Calculated properties

Task: estimate the GW (G₀W₀@r2SCAN) result for KLaTl2I6 (space group R3).
Answer: computed smallest direct gap 4.992 eV

Task: estimate the vdW-DF3-opt1 result for strontium orthogermanate (space group P2$_{1}$/m, no. 11) (at 6 gigapascals).
Answer: computed smallest direct gap 3.950 eV

Task: estimate the HSE06 hybrid DFT result for iridium pernitride (space group P2$_{1}$/c, no. 14) (+2.4% (010) biaxial strain).
Answer: computed smallest direct gap 1.628 eV, energy relative to the unstrained structure 30.38 meV/atom and mean in-plane normal stress in the tension-positive convention 21.43 GPa

Task: estimate the r2SCANh+SOC result for MgZnIn4O8 (space group F-43m).
Answer: computed smallest direct gap 3.070 eV

Task: estimate the HSE06 hybrid DFT result for BaB2HfO6 (space group R-3) (+2% uniaxial strain along [11-20], other dimensions held).
Answer: computed smallest direct gap 6.511 eV, energy relative to the unstrained structure 3.865 meV/atom and σ$_{uniaxial}$ (tensile > 0) 4.668 GPa

Task: estimate the GW (G₀W₀@HSE06) result for beta-tellurium trioxide (-4.5% (11$\bar{2}$0) biaxial strain).
Answer: computed smallest direct gap 4.529 eV

Task: estimate the v2-sregTM result for Na2TaBiO6 (space group R3) (at 4 GPa).
Answer: computed smallest direct gap 2.199 eV

Q: What does revPBE0 give for platinum(II) sulfide (space group P4$_{2}$/mmc, no. 131) (+2.25% [110]/[001] shear strain)?
A: The computed smallest direct gap is 2.521 eV.
In experiments on unstrained PtS (P42/mmc), the band gap is 1.4 eV (powder, diffuse reflectance).

Task: estimate the TASK result for SrBa$_{2}$SO$_{6}$ (space group Fm$\bar{3}$m, no. 225) (at 1.5 gigapascals).
Answer: computed smallest direct gap 5.312 eV

Q: What does r2SCAN meta-GGA give for NiPt$_{3}$Hf$_{4}$Ge$_{4}$ (space group R3m, no. 160)?
A: The computed smallest direct gap is 1.504 eV.

Task: estimate the DFT-LDA result for K5AuBr4 (space group C2/m) (on the lattice of K5AuCl4).
Answer: computed smallest direct gap 3.412 eV

Task: estimate the evGW0@PBEsol result for hexagonal Ge2Bi2Te5 (space group P-3m1).
Answer: computed smallest direct gap 0.943 eV

Q: What does optB86b-vdW give for orthorhombic zinc silicon nitride (+3.6% [001]/[100] shear strain)?
A: The computed smallest direct gap is 3.684 eV.

Task: estimate the M11 result for HfCs$_{2}$Cl$_{4}$Br$_{2}$ (space group C2/m, no. 12) (+1% (100) biaxial strain).
Answer: computed smallest direct gap 10.26 eV

Task: estimate the sX-LDA result for Pt$_{2}$TiZrSi$_{2}$ (space group P$\bar{4}$m2, no. 115) (-1.5% (001) biaxial strain).
Answer: computed smallest direct gap 1.153 eV, energy relative to the unstrained structure 5.995 meV/atom and mean in-plane normal stress in the tension-positive convention -3.484 GPa

Task: estimate the HSE06 hybrid DFT result for Ga5P3Sb2 (space group R3m) (+1.6% uniaxial strain along [11-20]).
Answer: computed smallest direct gap 0.308 eV, energy relative to the unstrained structure 2.607 meV/atom and σ$_{uniaxial}$ (tensile > 0) 2.087 GPa

Q: What does r2SCANh give for Al$_{3}$NP$_{2}$ (space group P6$_{3}$mc, no. 186)?
A: The computed smallest direct gap is 1.087 eV.

Task: estimate the r2SCAN meta-GGA result for Mg2LiAlSe4 (space group Cm).
Answer: computed smallest direct gap 2.444 eV

Task: estimate the MN12-SX result for KCs$_{2}$OBr (space group P4/mmm, no. 123) (remark: doubtful: the run may have ended in a false, metastable or unconverged electronic or spin state).
Answer: computed smallest direct gap 0.785 eV

Q: What does HSE06 hybrid DFT give for Pb$_{2}$SeTe (space group Pmc2$_{1}$, no. 26)?
A: The computed smallest direct gap is 1.602 eV.
Experiment gives PbSe0.5Te0.5 (alloy, Fm-3m) a band gap of 0.3 eV (300 K, optical gap).

Task: estimate the SG4 result for MgCdTe2 (space group P-4m2) (+1.2% biaxial strain in the (001) plane).
Answer: computed smallest direct gap 1.423 eV

Q: What does HISS give for BiTaLu$_{2}$O$_{8}$ (space group C2, no. 5)?
A: The computed smallest direct gap is 3.866 eV.

Task: estimate the r2SCAN meta-GGA result for Au$_{2}$Cs$_{3}$I (space group Immm, no. 71) (uniaxial [001] strain of -3%, laterally clamped).
Answer: computed smallest direct gap 3.068 eV

Q: What does r2SCAN meta-GGA give for HgSr$_{2}$Ge (space group Fm$\bar{3}$m, no. 225)?
A: The computed smallest direct gap is 0.372 eV.

Q: What does rev-vdW-DF2 give for MgC2 (space group P42/mnm)?
A: The computed smallest direct gap is 2.876 eV.

Task: estimate the DFT-LDA result for zinc blende ZnS (space group F$\bar{4}$3m, no. 216) (uniaxial [001] strain of +2%, laterally clamped).
Answer: computed smallest direct gap 1.783 eV
As measured, unstrained ZnS (sphalerite, F-43m) has a band gap of 3.6 eV.

Task: estimate the evGW0@PBEsol result for γ-Ge3N4 (space group Fd-3m) (-1% uniaxial strain along [001]).
Answer: computed smallest direct gap 3.239 eV

Task: estimate the TASK result for ZnHg$_{4}$S$_{4}$Se (space group R3m, no. 160).
Answer: computed smallest direct gap 0.612 eV

Task: estimate the HISS result for In$_{7}$P$_{2}$As$_{5}$ (space group R3m, no. 160).
Answer: computed smallest direct gap 1.050 eV and harmonic mean of the directional hole effective masses 0.143 m_e

Task: estimate the WC result for strontium orthosilicate (space group I4/mmm, no. 139).
Answer: computed smallest direct gap 4.608 eV

Task: estimate the M08-HX result for otavite (cadmium carbonate) (at 3 gigapascals).
Answer: computed smallest direct gap 8.952 eV

Q: What does PBEsol+SOC give for InMgNO (space group Pmc2$_{1}$, no. 26)?
A: The computed smallest direct gap is 0.496 eV.